trigonal AlIn$_{2}$NP$_{2}$ (P3m1), (11$\bar{2}$0) surface, 7.7-Å-thick slab by DFT-r2SCAN => ionization energy 5.53 eV
θ-Al$_{2}$O$_{3}$ (C2/m), (110) surface, 8.5-Å-thick slab by DFT-PBEsol => ionization energy 6.53 eV
trigonal Al$_{2}$InP$_{2}$As (P3m1), (11$\bar{2}$0) surface, 6.0-Å-thick slab by HSE06@PBE => ionization energy 5.85 eV
rhombohedral ordered ZnS$_{0.5}$Se$_{0.5}$ (R3m), (11$\bar{2}$0) surface, 7.9-Å-thick slab by DFT-HSE06 => ionization energy 6.58 eV
monoclinic ordered Hf$_{0.5}$Ti$_{0.5}$S$_{2}$ (P2/m), free-standing 2D crystal, 2-layer by PBE+D3(BJ) => ionization energy 6.00 eV
Ga$_{4}$Al$_{2}$Se$_{5}$S, free-standing 2D crystal by DFT-PBEsol (remark: doubtful) => ionization energy 5.99 eV
B4 MgO, (10$\bar{1}$0) surface, 8.6-Å-thick slab by MS2 => ionization energy 5.50 eV; vs experimental value: MgO (Fm-3m): ionisation energy 6.7 eV (MIES)
trigonal Al$_{2}$GaP$_{3}$ (P3m1), (11$\bar{2}$0) surface, 5.8-Å-thick slab by HSE06@PBE => ionization energy 6.07 eV
SnO$_{2}$, (100) slab, ~7 Å thick by r2SCAN+rVV10 => ionization energy 8.39 eV
trigonal Al$_{2}$InN$_{2}$As (P3m1), (11$\bar{2}$0) surface, 7.0-Å-thick slab by DFT (LDA) => ionization energy 4.80 eV
orthorhombic In$_{3}$P$_{2}$As (Imm2), (010) surface, 19.2-Å-thick slab by MS2 => ionization energy 5.19 eV
Sc2InN3 (I4/mmm), (110) surface, 6.7 Å film by vdW-DF-cx => ionization energy 4.14 eV
trigonal ordered Mg$_{0.5}$Zn$_{0.5}$O (P3m1), (11$\bar{2}$0) surface, 9.8-Å-thick slab by DFT-PBEsol => ionization energy 5.76 eV
rhombohedral GeSb$_{2}$Se$_{2}$Te$_{2}$ (R3m), free-standing 2D crystal, 1 ML by DFT-PBE (remark: doubtful) => ionization energy 5.70 eV
trigonal AlGaNP (P3m1), (11$\bar{2}$0) surface, 8.6-Å-thick slab by WC => ionization energy 4.97 eV
trirutile-type Ta$_{2}$MgO$_{6}$, (001) surface, 4.6-Å-thick slab by DFT-PBEsol => ionization energy 7.31 eV
rhombohedral AlIn$_{4}$P$_{3}$As$_{2}$ (R3m), (11$\bar{2}$0) surface, 8.4-Å-thick slab by DFT-PBE => ionization energy 5.20 eV
BiSbTe3 (R3m), sheet, 3 layers by PBEsol+D3(BJ) (remark: doubtful) => ionization energy 4.70 eV
stishovite (SiO$_{2}$), (001) surface, 8.0-Å-thick slab by DFT-r2SCAN => ionization energy 7.08 eV; vs experimental value: SiO2 (amorphous): ionisation energy 9.4 eV
trigonal Cd$_{2}$MgS$_{2}$Se (P3m1), (11$\bar{2}$0) surface, 6.3-Å-thick slab by HSE06@PBE => ionization energy 6.63 eV
CsPbBr3 (I4/mcm), (100) surface, 12.2 Å film by PBE+D3 => ionization energy 5.71 eV; vs experimental value: CsPbBr3 (Pnma): ionisation energy 5.8 eV (film)
tetragonal PbF$_{4}$ (I4/mmm), free-standing 2D crystal, 3-layer by PBE+D3(BJ) => ionization energy 10.57 eV
monoclinic ordered In$_{0.75}$Ga$_{0.25}$P (Cm), (010) surface, 10.2-Å-thick slab by HSE06@PBE => ionization energy 5.70 eV
wurtzite MgSe, (11$\bar{2}$0) surface, 6.3-Å-thick slab by DFT-PBEsol => ionization energy 6.14 eV
zinc-blende AlP (F$\bar{4}$3m), (110) surface, 7.8-Å-thick slab by RPBE+D3 => ionization energy 5.70 eV
γ-AlH$_{3}$, (010) surface, 3.7-Å-thick slab by DFT-PBE => ionization energy 6.19 eV
AlIn$_{2}$ScN$_{4}$, (010) slab, film thickness ~8 Å, plane indexed on the ordered lattice by PBE+rVV10L => ionization energy 4.90 eV
monoclinic SnHfO$_{4}$ (C2/m), (100) surface, 10.5-Å-thick slab by DFT-PBE => ionization energy 5.97 eV
RuTe2 (Pa-3), (001) surface, 9.6 Å film by DFT-PBEsol => ionization energy 4.84 eV
rock-salt NaCl (Fm-3m), (001) surface, 8.4 Å film by DFT (LDA) => ionization energy 6.63 eV; vs experimental value: NaCl (Fm-3m): ionisation energy 9 eV
trigonal Mg$_{3}$STe$_{2}$ (P$\bar{3}$m1), (11$\bar{2}$0) surface, 8.0-Å-thick slab by WC => ionization energy 5.00 eV
GaP, (110) surface, 7.8-Å-thick slab by DFT-PBEsol => ionization energy 5.41 eV; vs experimental value: ionisation energy 6.01 eV ((110) face)